Calculated properties

1. ZrHf₂S₆ (P3̄m1, #164), Cl(S) (site 1 of 3), 1/24 substitution: MACE-MPA-0+D3(BJ) (machine-learned potential) substitution energy -0.72 eV
2. GaN, (110) film, about 11 Å thick, with B for the outermost Ga: MS2 E_vac − E_CBM 4.83 eV
3. Si₂CGe (R3m, #160), Ge(Si)× (4-fold site), 28-atom simulation cell: DFT (LDA) density of states within about 0.4 eV of the Fermi energy 0.260 states/eV per atom
4. TiCuAl2 (Pmn21), (100) surface, 6.2 Å film: PET-OMAD-S (machine-learned potential) surface formation energy 1.71 J m⁻²
5. hcp palladium(0001) surface, 6.8 Å thick film: DFT (PBEsol) density of states within about 0.2 eV of the Fermi energy 2.288 states/eV per atom
6. Sn₃ZrSr₄O₁₂ (P4/m, #83): DFT (PBEsol) (remark: doubtful: it includes the strain energy of another functional's geometry) E_form -2.65 eV atom⁻¹
7. CuPt-ordered GaAs₀.₅Sb₀.₅(112̄0) surface (R3m, #160), 6.4 Å thick film: PBE+D3(BJ) (remark: doubtful: it includes the strain energy of another functional's geometry) surface formation energy 0.69 J m⁻²
8. Ti₂CSi(100) surface (Imm2, #44), 4.4 Å thick film: DFT (LDA) density of states within about 0.2 eV of the Fermi energy 0.924 states/eV per atom
9. ordered W₀.₅Mo₀.₅C(112̄0) surface (P6̄m2, #187), 8.7 Å thick film: DFT (PBEsol) work function 4.55 eV
10. Li₂CS₂O (Cc, #9): DFT (PBEsol) mass per unit volume 1.977 g/cm^3, average nearest-neighbor distance ⟨dNN⟩ 1.674 Å, lattice parameter a 9.478 Å, lattice parameter b 5.929 Å, unit-cell edge length c 6.849 Å, conventional unit cell angle β 112.3 deg
11. ordered W₀.₅Mo₀.₅SSe (Cm, #8): DFT (PBE) computed largest energy gap near the Fermi level 0.907 eV, computed electronic gap between occupied and empty levels 0.907 eV; vs experiment: W0.5Mo0.5SSe (alloy, P63/mmc): optical gap = 1.74 eV (nanostructure, UV-Vis absorbance)
12. zinc-blende indium antimonide: DFT (r2SCAN) E_form -0.24 eV atom⁻¹; vs experiment: formation enthalpy = -7.44 kcal/mol (298 K)
13. ordered InP₀.₅As₀.₅(110) surface (I4̄2d, #122), 6.3 Å thick film: HSE06@PBE E_vac − E_CBM 4.37 eV
14. ordered Sn₀.₅Ge₀.₅O₂ (P2, #3): MACE-MPA-0 (machine-learned potential) volume 16.4 Å^3/atom
15. Ru₃Sb(111) surface (Pm3̄m, #221), 4.5 Å thick film: DFT (r2SCAN) work function 4.37 eV
16. clinopyroxene magnesium metagermanate(001) surface (C2/c, #15), 7.7 Å thick film: DFT (PBE) (remark: doubtful: the cells may differ in a second way, such as a distortion that only some of them made, so their differences needn't come from the stated change) ionization energy 6.41 eV
17. WMo3 (Immm), (010) surface, 8.9 Å film: DFT (PBE) (remark: doubtful: it includes the strain energy of another functional's geometry) surface formation energy 3.06 J m⁻²
18. CuPt-ordered In₀.₅Ga₀.₅P(112̄0) surface (R3m, #160), 6.1 Å thick film: PBE0@PBE computed bandgap energy 1.88 eV; vs experiment: bulk In0.5Ga0.5P (CuPt-ordered, R3m): band gap = 1.8 eV (298 K, spontaneously ordered sample, approximate value)
19. LiF (Fm-3m), neutral F vacancy, 54-atom cell: DFT (PBEsol) average displacement of first-nearest-neighbor atoms away from the defect site 0.042 Å, greatest distance moved by any host atom 0.042 Å
20. iron diantimonide (Pnnm, #58): DFT (PBE) computed bandgap energy 0.00 eV; vs experiment: band gap = 0.05 eV
21. LuScO₃(001) surface (C2/m, #12), 5.9 Å thick film: PW91 E_vac − E_CBM 2.30 eV
22. Pt2Mo-type Ni₂V(001) surface (Immm, #71), 11.3 Å thick film: PW91 density of states within about 0.2 eV of the Fermi energy 1.200 states/eV per atom
23. ordered Sn₀.₂₅Si₀.₇₅C (P3m1, #156), V(Sn)×, 32-site supercell, all Δμ = 0 relative to the elemental phases: DFT (LDA) (remark: doubtful: it includes the strain energy of another functional's geometry) E_f 4.99 eV
24. AgCd2CCl (Pm), Hg substituting for Ag, 1 in 6: DFT (r2SCAN) (remark: doubtful) average of the 2 shortest interatomic distances from the doping site 2.154 Å